Computed values

Within DFT (PBEsol), YNbO4 in F-43m (remark: without LO-TO splitting) is found to have a highest Γ-point phonon frequency of 948 cm-1. As measured, YNbO4 (M fergusonite (monoclinic), C2/c) has a highest zone-centre phonon of 832 cm⁻¹ (Raman-active modes only, Raman spectroscopy).
211 MAX phase vanadium aluminum carbide (+4.5% uniaxial strain parallel to [11̄00]) was studied in DFT (PBEsol) (remark: without LO-TO splitting), where its highest Γ-point phonon frequency equals 725 cm-1.
ordered Be₂Zr₀.₅Ti₀.₅ in Immm, No. 71 ((001) in-plane biaxial strain of -1%) was studied in DFT (PBEsol) (remark: without LO-TO splitting), where its highest Γ-point phonon frequency equals 633 cm-1.
Within PBE0-1/3, Al4HfTiO10 in Amm2 (remark: without LO-TO splitting) is found to have a highest Γ-point phonon frequency of 899 cm-1.
Within DFT (PBEsol), Cs2Ca2AsP in P4mm (remark: without LO-TO splitting) is found to have a highest Γ-point phonon frequency of 235 cm-1.
ordered Mg₀.₅Hg₀.₅S in R3̄m, No. 166 was studied in DFT-LDA (remark: without LO-TO splitting), where its highest Γ-point phonon frequency equals 390 cm-1.
LuNi₄Au in F4̄3m, No. 216 (at the lattice parameters of HfNi₄Au) was studied in HSE06 hybrid DFT (remark: without LO-TO splitting), where its highest Γ-point phonon frequency equals 361 cm-1.
Within DFT (PBEsol), Li2MgSnSe3S in P1 (remark: without LO-TO splitting) is found to have a highest Γ-point phonon frequency of 376 cm-1.
LiNbO3-type ZnGeO3 in R3c (-1% uniaxial strain along [11-20]) was studied in DFT (PBEsol) (remark: without LO-TO splitting), where its highest Γ-point phonon frequency equals 719 cm-1.
L10 VPt ((100) in-plane biaxial strain of +1.5%) was studied in DFT-LDA (remark: without LO-TO splitting), where its highest Γ-point phonon frequency equals 214 cm-1.
orthorhombic barium disilicide in Pnma, No. 62 ((010) in-plane biaxial strain of -1.6%) was studied in r2SCAN meta-GGA (remark: without LO-TO splitting), where its highest Γ-point phonon frequency equals 510 cm-1. Measurements on BaSi2 (orthorhombic, Pnma) find a highest zone-centre phonon of 486 cm⁻¹ (film, Raman microscopy).
Within r2SCAN meta-GGA, Co₄FeNi₃ in Im3̄m, No. 229 (remark: without LO-TO splitting) is found to have a highest Γ-point phonon frequency of 301 cm-1.
Ag₆Al in C2/m, No. 12 was studied in DFT (PBEsol) (remark: without LO-TO splitting), where its highest Γ-point phonon frequency equals 203 cm-1.
Li2SnGeSe3S in Cm was studied in DFT (PBEsol) (remark: without LO-TO splitting), where its highest Γ-point phonon frequency equals 373 cm-1.
Within r2SCAN meta-GGA, Ga₂AlPSb₂ in P3m1, No. 156 (remark: without LO-TO splitting) is found to have a highest Γ-point phonon frequency of 360 cm-1.
tetragonal double perovskite strontium zinc tungstate was studied in DFT (PBEsol) (remark: without LO-TO splitting), where its highest Γ-point phonon frequency equals 829 cm-1. Experimentally, Sr2ZnWO6 (P21/c) has a highest zone-centre phonon of 855 cm⁻¹ (powder, Raman).